DFT results

Calculations on Ba4Hf3ZrS12 (P-1) (-1% uniaxial strain along [001]) with mBJ yield a calculated band-gap energy of 1.80 eV.
With PBE+U, we obtain for Co₂Na₂K₄O₅ (P4₂/mnm, No. 136) a net magnetic moment μ of 0.00 Bohr magnetons per atom.
With DFT-LDA, we obtain for Al₂InScO₆ (P3̄m1, No. 164) (P = 6 GPa) a calculated band-gap energy of 3.09 eV.
With r²SCAN, we obtain for YScGaN3 (C2/m) a volume per atom of 12.1 A^3/atom.
Calculations on Bi3Se4Br (C2/m) (-1.6% uniaxial strain along [010]) with GGA-PBEsol yield a volume per atom of 27.9 A^3/atom.
With GGA-PBE, we obtain for potassium chloride (KCl) a calculated band-gap energy of 5.28 eV. Measurements on it find a band gap of 8.5 eV.
Calculations on 4H-zinc(II) sulfide (biaxially strained by +1.5% in the (0001) plane) with GGA-PBEsol yield a static εr of 9.2. In experiments on unstrained ZnS (F-43m), the static permittivity is 8.9 (300 K, oscillator fit to infrared reflectivity).
Calculations on Cr3Fe3Sn2 (P-6m2) with GGA-PBEsol yield an E_f of 0.16 eV atom⁻¹.
With GGA-PBE, we obtain for scandium aluminate (ScAlO₃) (R32, No. 155) (biaxially strained by +2% in the (0001) plane) a lattice parameter a of 5.213 Å, a lattice constant c of 13.51 Å, a mass per unit volume of 3.759 g/cm^3, an avg. NN distance rNN of 1.992 Å, a minimum first-shell coordination distance d_min of O of 1.952 Å and a longest O–neighbour distance in the first coordination sphere of 2.052 Å. Experimentally, unstrained ScAlO3 (perovskite, Pnma) has a density of 4.28 g/cm³.
With r²SCAN, we obtain for AlNi₄As₃ (P3̄m1, No. 164) (P3̄m1 ordering, 25% unlike pairs) a calculated band-gap energy of 0.00 eV.
With GGA-PBEsol, we obtain for Bi₂YO₄Cl (P4/mmm, No. 123) (biaxially strained by +1.5% in the (110) plane) a calculated lowest direct bandgap of 1.569 eV.
Calculations on zinc-blende GaBi (F-43m) (on the lattice of GaSb) with GGA-PBE (remark: without LO-TO splitting) yield an ω_max(Γ) of 198 cm-1.